formula  symmetry  system  functional  remark  calculated energy band gap [eV]  expt.
cubic spinel zinc orthogermanate  -  -  DD-RSH-CAM with spin-orbit coupling  -  4.9  Zn2GeO4 (R-3): band gap 4.68 eV
orthorhombic BeIn₂S₄  Pnma  -  hybrid DFT (HSE06)  -  2.1  -
MgAl4SiP6  C222  -  DFT (r2SCAN)  -  1.8  -
hP6-tungsten diboride  -  -  optB86b-vdW  -  0.0  -
trigonal Mg₁₂Se₂S₂₁  P3  -  hybrid DFT (HSE06)  -  3.5  -
triclinic MnIrP₈  P-1  -  DFT (r2SCAN)  -  0.3  -
monoclinic ZnRuO₄  P2/c  -  hybrid DFT (HSE06)  -  1.2  -
gamma-Cu3Sn  Fm-3m  -  DFT (r2SCAN)  -  0.0  Cu3Sn (phase not stated): band gap 0 eV (a metal, no gap)
hexagonal CoAuO₂  P6₃/mmc  -  r²SCANh  -  1.3  -
triclinic NiCrO₃  P-1  -  r²SCAN+U  -  0.7  -
tetragonal Ni₅SbTe₂  I4/mmm  -  r²SCAN+rVV10  -  0.0  -
rhombohedral GaAl₃N₄  R3m  start: r²SCAN  GW (G0W0 from r²SCAN)  -  4.8  Al0.75Ga0.25N (alloy, wurtzite, P63mc): band gap 5.25 eV (film, 300 K, deep-UV photoluminescence)
rhombohedral Ba₃Lu₄O₉  R3  -  hybrid DFT (HSE06)  -  5.0  band gap 5.64 eV (powder, diffuse reflectance)
antiferroelectric lead zirconium oxide  -  -  PBE0  -  4.6  -
orthorhombic zinc germanium diarsenide  Pmc2₁  -  r²SCAN+rVV10  -  0.0  ZnGeAs2 (I-42d): band gap 1.15 eV
triclinic Ca₂Zr₇O₁₆  P-1  -  DFT (r2SCAN)  -  4.2  -
orthorhombic PbThTeO₆  P2₁2₁2₁  -  DFT (r2SCAN)  -  3.2  -
rhombohedral HgBe₄TeSe₃  R3m  -  hybrid DFT (HSE06)  -  0.0  -
orthorhombic Cs₄BiFeO₆  Pmmn  -  r²SCAN+U  -  1.5  -
tetragonal HfZrRuTe  P4/nmm  -  hybrid DFT (HSE06)  -  0.0  -
monoclinic Li₂AgTaTe₄  P2/m  -  hybrid DFT (HSE06)  -  0.0  -
hexagonal CuSnNb₃S₆  P6₃  -  DFT (r2SCAN)  -  0.1  -
rhombohedral LuBi₃O₆  R-3  -  hybrid DFT (HSE06)  -  3.5  -
tetragonal LaAg₂GaS₄  I-42m  -  HSE06+D3  -  1.1  -
rhombohedral YBi₃Te₆  R-3m  -  r²SCAN+rVV10  -  1.1  -
tetragonal Rh₂TeO₆  P4₂/mnm  -  hybrid DFT (HSE06)  -  1.5  -
monoclinic Cu₆Cr₃RhMo₄O₂₄  C2/c  -  hybrid DFT (HSE06)  -  1.8  -
Pb3As4O9  R3m  -  hybrid DFT (HSE06)  -  3.6  -
orthorhombic Cs₂Cd₅Sb₄  Cmcm  -  r²SCAN+rVV10  without spin-orbit coupling  0.0  -
calcite-type AlBO3  R-3c  -  HSE06+D3  -  8.0  -
rhombohedral Cr₄Al  R-3m  -  hybrid DFT (HSE06)  -  0.6  -
cation-ordered rocksalt trilithium niobate  -  -  hybrid DFT (HSE06)  -  5.5  -